DFT results

Co₂FeAl (space group Fm3̄m, No. 225) by r²SCAN → mean atomic volume 11.3 Å3/atom
MnFe₄Co₅ (space group C2/m, No. 12) by r²SCAN → mean atomic volume 11.5 Å3/atom
K6MoO3(SO4)F4 (space group P3m1) by r²SCAN → ρ_calc 2.81 g/cm³, energy relative to competing phases 36 meV atom⁻¹, energy of cohesion 4.39 eV atom⁻¹
HfOsP (space group P6̄2m, No. 189), wavelength: 633, thickness: 10 by r2SCAN, for the best-conducting or the mean polarisation → lowest plasmon excitation energy (polarization-averaged or polarized along the best-conducting direction) 22.86 eV
L21 Mn₂CoAl by r²SCAN → magnetization M 2.07 μ_B/atom [experimental value: Mn2CoAl (F-43m): saturation moment per atom 0.4825 μB (polycrystal, spontaneous magnetisation from isotherms at 2 K up to 10 T)]
LiF (space group P63/mmc), partner: Li(001) by PET-OMAD, on a structure that it relaxed and DFT didn't → adhesion work with the lithium (001) surface predicted by a machine-learned interatomic potential on its own optimized geometry, without DFT optimization 0.82 J/m2, ratio of work of adhesion to work of cohesion for the interface with Li(001) (relaxed and evaluated with a machine-learning interatomic potential, without DFT relaxation) 0.99, γ_int with Li(001) (MLIP energy and relaxation, not DFT-relaxed) 0.27 J/m2
lithium manganate (space group I4₁/amd, No. 141) by r²SCAN → magnetization M 0.00 μ_B/atom
SrTcO₃ (space group Pnma, No. 62) by r²SCAN → ρ_calc 6.27 g/cm³, energy relative to competing phases -61 meV atom⁻¹, energy of cohesion 5.74 eV atom⁻¹
Mo₂Ni₃Si Laves phase by r²SCAN → ρ_calc 9.11 g/cm³, energy of cohesion 5.33 eV atom⁻¹, D(EF) 0.71 per eV per atom
LaCoFeO6 (space group P312) by r²SCAN → enthalpy of formation -1.95 eV atom⁻¹
TiFe₂Be (space group Fm3̄m, No. 225) by r²SCAN → ρ_calc 6.30 g/cm³, energy relative to competing phases 247 meV atom⁻¹, energy of cohesion 4.45 eV atom⁻¹, D(EF) 0.79 per eV per atom
Nd₂CrO₄ (space group I4/mmm, No. 139) by r²SCAN (remark: 4f moments left out) → maximum local magnetic moment 2.85 μ_B, magnetic polarization J 0.00 T, energy of the lowest non-ferromagnetic order relative to the ferromagnetic state -125 meV per magnetic atom
B2 VMn by r²SCAN → bulk modulus 89 GPa
LuZnPO (space group R3̄m, No. 166) by HSE → computed smallest valence-to-conduction band separation at the same k-point 1.85 eV
MnCoRh₃Be (space group P4/nmm, No. 129) by r²SCAN → mean atomic volume 12.4 Å3/atom
manganese phosphide (space group Fm3̄m, No. 225) by r²SCAN → enthalpy of formation -0.46 eV atom⁻¹ [experimental value: MnP (Pnma): formation enthalpy -27 kcal/mol (298 K)]
SrH₂SiO₄ (space group I4̄2d, No. 122) by r²SCAN → ε_misfit for the best simple lattice match to Ge(001) without symmetry breaking 11.4 %
CaMn₂Si₂ (space group I4/mmm, No. 139), transition: Néel by PBE linear response → Weiss temperature from linear-response exchange parameters 1311 K
LaCo₈Br (space group P3̄, No. 147) by r²SCAN → misfit strain for the best simple symmetry-preserving match to hexagonal BN(0001) 2.2 %
BaCrS₂ (space group P4/nmm, No. 129) by r2SCANh → mean atomic volume 24.6 Å3/atom
MnCoB (space group P4/mbm) by r²SCAN → enthalpy of formation -0.26 eV atom⁻¹
CsCl-type zirconium cobalt by GGA-PBEsol (remark: the magnetic order is undecided) → magnetization M 0.12 μ_B/atom
Sr₂Co₂O₅ (space group Ima2, No. 46) by r²SCAN → mean atomic volume 13.0 Å3/atom [experimental value: volume 13.36 Å³/atom (diffraction)]
copper manganite (space group I4₁/amd, No. 141) by r²SCAN → lattice mismatch strain on Fe(001) (best symmetry-preserving match) 4.2 %, MCIA on the iron (001) substrate for mismatch up to 2% 49 Å², ε_misfit for the best simple lattice match to Fe(001) without symmetry breaking 4.2 %, lattice mismatch strain with Fe(001) at the best simple match 4.2 %
L21 Co₂MnAl by r²SCAN → magnetization M 1.03 μ_B/atom [experimental value: saturation moment per atom 1 μB]
K₆CrMoO₇F₄ (space group P3m1, No. 156) by DD-r2SCANH with spin-orbit coupling → difference between the lowest direct and fundamental band gaps (E_dir − Eg) in DD-r2SCANH 0.00 eV
MnAs (space group P3m1) by r²SCAN → enthalpy of formation -0.35 eV atom⁻¹ [experimental value: MnAs (NiAs type, P63/mmc): formation enthalpy -57.7 kJ/mol (298 K)]
Bi₂Mn₂O₃Se₂ (space group I4/mmm, No. 139) by r²SCAN → magnetization M 0.00 μ_B/atom
LaMnSiF (space group P4/nbm, No. 125) by r²SCAN → maximum local magnetic moment 3.52 μ_B, magnetic polarization J 0.00 T, abs((N_↑ − N_↓)/(N_↑ + N_↓)) at EF 0.0 %, energy of the lowest non-ferromagnetic order relative to the ferromagnetic state -154 meV per magnetic atom
Fe₃AlO₆ (space group R32, No. 155) by r2SCAN+U → maximum local magnetic moment 3.91 μ_B, magnetic polarization J 0.00 T, energy of the lowest non-ferromagnetic order relative to the ferromagnetic state -218 meV per magnetic atom
KSrAs (space group P4/nmm, No. 129) by r²SCAN → magnetization M 0.00 μ_B/atom
MnSbO (space group P4/nmm, No. 129) by r2SCAN+rVV10 → mean atomic volume 19.4 Å3/atom